Calculated properties

crystal & symmetry & system & experiment & theory & theoretical Eg^dir [eV] \\
\hline
rhombohedral In2 O3 & R-3 & +5.4% shear strain between [0001] and [11-20] & unstrained In2 O3 (cubic, Ia-3): band gap = 2.8 eV (direct) & HSE06@PBE & 2.639 \\
rhombohedral ordered CdSn0.5Ge0.5O3 & R3 & on the lattice of Cu2SnGeO6 & - & r2SCAN0 & 4.710 \\
MoS2 & - & sheet & - & MS2 & 1.795 \\
tetragonal ordered Hf0.5Zr0.5O2 & P-4m2 & +2.4% biaxial strain in the (001) plane, other dimensions held & - & GW (G₀W₀@LDA) & 5.786 \\
monoclinic ordered Hf0.5Ti0.5S2 & P2/m & on the lattice of HfZrS4 & - & PBE & 0.427 \\
monoclinic ordered TiPtS3.5Se0.5 & Cm & - & - & revPBE & 0.722 \\
cubic ordered MgSe0.75S0.25 & Pm-3m & +3.6% shear strain between [001] and [110] & - & PBE & 1.704 \\
low quartz (SiO2) & - & - & SiO2 (P42/mnm): optical gap = 8.75 eV (single crystal, 290 K, optical absorption threshold) & PBE0 & 8.585 \\
tetragonal Ca1 Hf2 O6 Pb1 & P4/mmm & - & - & r2SCAN & 3.519 \\
orthorhombic ordered Hf0.5Ti0.5O2 & Pmn21 & at 20 GPa & - & WC & 2.646 \\
trigonal Cd1 Se1 & P3221 & on the lattice of HgSe & unstrained Cd1 Se1 (P63mc): band gap = 1.7 eV (bulk) & HSE06 & 0.991 \\
tetragonal Ca1 H1 Mg1 N1 & I41md & +1.5% biaxial strain in the (100) plane, other dimensions held & - & GLLB-SC & 3.826 \\
rhombohedral ordered MnPS1.5Se1.5 & R3 & +1% biaxial strain in the (0001) plane, other dimensions held & - & rev-vdW-DF2 & 1.011 \\
tetragonal C1 O2 Sn2 & I-4m2 & - & - & GW (G₀W₀@PBE) & 0.689 \\
K2NiF4-type Sr2SnO4 & I4/mmm & -1% biaxial strain in the (100) plane & unstrained Sr2SnO4 (Cmce): optical gap = 4.6 eV (roughly, at an unstated temperature, by optical absorption) & B3LYP & 5.425 \\
orthorhombic Ag2 Ba1 Te4 Zr1 & Cmm2 & at 1 GPa & - & HSE06@PBE & 2.322 \\
La2YLuO6 & Pm & -3% uniaxial strain along [001] & - & r2SCAN & 4.751 \\
orthorhombic In1 N6 Sc5 & Cmmm & +1.5% shear strain between [100] and [001] & - & PBE & 0.477 \\
cubic O4 Si1 Zr1 & F-43m & -1.5% biaxial strain in the (110) plane & - & GW (G₀W₀@PBEsol) & 7.153 \\
tetragonal Ag1 In1 O4 Sr2 & P4/mmm & on the lattice of Ba2AgInO4 & - & PW91 & 1.321 \\
ferroelectric LiTaO3 & R3c & +1.2% biaxial strain in the (11-20) plane & unstrained LiTaO3 (R3c): smallest direct gap = 4.9 eV (298 K) & HSE06@PBE & 5.557 \\
PbS & - & sheet & - & LDA (VWN) & 1.518 \\
β-NaS & - & +3% biaxial strain in the (11-20) plane & - & HSE06@PBE & 2.174 \\
W2MoS6 & - & sheet & - & HSE06@PBE & 2.464 \\